DFT results

HSEsol gives a neutral vacancy on the As sublattice (V_As) (next to 1 Al and 3 Ga) in Ga2AlAs3 [P3m1] (simulation box of 24 atoms) (remark: doubtful) a net spin moment of the cell of 0.000 μB and a largest spin moment on one atom of 0.000 μB. DFT-PBEsol gives SnSi3 [P-3m1] a lattice constant a of 4.016 Å and a lattice constant c of 13.31 Å. DFT-PBEsol gives the (100) facet of KGaF4 [I-4m2] (film 7.4 angstroms in thickness) (remark: doubtful: the pseudopotential, basis or grid may have caused an error) a mean distance to the nearest neighbour of 1.990 Å and a shortest distance between two atoms of 1.862 Å. DFT (LDA) predicts that B1 NbC has a volume of 10.9 Å³ per atom. Measurements on it find a volume of 11.16 Å³/atom (diffraction). DFT-r2SCAN predicts that the (11-20) facet of ordered Ga0.5Al0.5N [P3m1] (film 4.8 angstroms in thickness) has an electron affinity of 3.59 eV. PET-MAD-S 1.6 (machine-learned potential) predicts that Y3AlN4 [P-43m] has an energy of formation of -1.55 eV per atom. DFT-PBE predicts that the (001) facet of FeMoSi2 [P21] (film 9.4 angstroms in thickness) (remark: doubtful: it includes the strain energy of another functional's geometry) has a surface energy of 2.37 J/m². SevenNet-l3i5 (machine-learned potential) predicts that Lu4MgHgS8 [F-43m] has a transverse speed of sound in a polycrystal of 2.030 km/s and an elastic Debye temperature of 234.4 K.